Computed values

| Formula | Symmetry | Case | Method | Remark | Result | experiment |
|---|---|---|---|---|---|---|
| ZrO₂ (zirconia) | P4₂/nmc | [110] axis strained uniaxially by -0.75% | GGA-PBEsol | - | mean transverse strain 0.163 % | - |
| C₃Ge₂Sn₅ | P3m1 | - | SCAN | - | volume 21 Å³ per atom | - |
| LiS₂Zr | R3m | - | GGA-PBE | - | formation energy -1.5 eV per atom | - |
| Mg₇SSe₆ | Imm2 | - | GGA-PBEsol | - | hole mass (harmonic mean over directions) 0.814 m_e | - |
| AlInN₂ | P3m1 | - | GGA-PBEsol | without LO-TO splitting | highest zone-center phonon 707 cm⁻¹ | - |
| Ge₂O₈SiW | Immm | under biaxial strain of +2.4% in the (001) plane, other dimensions fixed | LDA | - | density of states within about 0.4 eV of the Fermi level 0.217 states/eV per atom; energy relative to the unstrained cell 19.51 meV/atom; mean in-plane stress, positive in tension 12.74 GPa | - |
| CdSnO₃ (cadmium metastannate) | R32 | [11̄00] axis strained uniaxially by +1.5% | HSE06@PBE | - | calculated smallest direct gap 2.092 eV | unstrained CdSnO3 (Pnma): optical gap = 3.0 eV (at an unstated temperature) |
| HfNbO4 | I41/amd | +1.5% biaxial strain in the (100) plane, other dimensions held | GGA-PBE | - | energy relative to the unstrained cell 8.787 meV/atom; mean in-plane stress, positive in tension 8.869 GPa | - |
| MoSe₄W | P3̄m1 | under 1.5 GPa pressure | HSE06@PBE | - | calculated smallest direct gap 1.953 eV | MoSe4W (alloy, P63/mmc) at ambient pressure: smallest direct gap = 1.6 eV (80 K, reflectance) |
| BMgNi | P6₂22 | - | GGA-PBE | - | largest spin moment on one atom 0.000 μB | - |
| TaTiSi | F-43m | - | LDA (VWN) | - | density of states within about 0.2 eV of the Fermi level 1.530 states/eV per atom; mean Fermi velocity 2.454 10⁵ m/s; spin polarisation near the Fermi level -24.27 %; largest spin moment on one atom 0.702 μB | - |
| SrGa₂ (strontium digallide) | P6/mmm | [11̄00] axis strained uniaxially by -4.5% | GGA-PBEsol | without LO-TO splitting | highest zone-center phonon 251 cm⁻¹ | - |